rhombohedral Al2PAs (R3m) by GW (G0W0 from PBE) → calculated band gap 2.08 eV
monoclinic MoWN3F3 (Cm), -2.4% biaxial strain in the (100) plane by DFT (PBEsol) → calculated band gap 0.00 eV
orthorhombic Hf2SrBaO6 (Cmmm) by DFT (PBE) → calculated band gap 3.61 eV
rhombohedral W2Ta3C3Si2 (R3m) by DFT (PBEsol) → calculated band gap 0.00 eV
monoclinic Sc2GeSiO7 (Cm), on the lattice of Y2GeSiO7 by WC → calculated band gap 3.70 eV
monoclinic BiSrO3, +3% biaxial strain in the (001) plane by HSE06@PBE → calculated band gap 1.02 eV
LaNi4Cu (P-6m2) by SCAN → calculated band gap 0.00 eV [observed: LaNi4Cu (Haucke compound, P6/mmm): band gap 0 eV (a metal, no gap)]
rhombohedral InPO3 (R3m), -0.75% uniaxial strain along [11-20] by HSE06@PBE → calculated band gap 1.99 eV
orthorhombic In2ClI (Amm2), +2.4% biaxial strain in the (001) plane by HSE06 hybrid DFT → calculated band gap 1.69 eV
Sn4SSe3 (Pm), +2% uniaxial strain along [001] by HSEsol → calculated band gap 1.06 eV [observed: unstrained Sn4SSe3 (alloy, Pnma): band gap 0.94 eV (300 K)]
zircon-type YAsO4 (I41/amd), +0.8% uniaxial strain along [100] by DFT (PBE) → calculated band gap 3.66 eV
Au2In (P63/mmc) by vdW-DF-C09 → calculated band gap 0.00 eV
anatase-type SnO2, -1% uniaxial strain along [110] by HSE06@PBE → calculated band gap 3.27 eV [observed: unstrained SnO2 (P42/mnm): band gap 3.47 eV (298 K)]
rhombohedral GeSi3 (R3m), -1% biaxial strain in the (0001) plane by HSE03 → calculated band gap 0.85 eV
tetragonal VGaMg2P4 (I-4) by HSE06 hybrid DFT → calculated band gap 0.76 eV
orthorhombic GeS (Pnma), on the lattice of GeSe by r²SCAN+rVV10 → calculated band gap 1.63 eV [observed: unstrained GeS (Pnma): band gap 1.6 eV]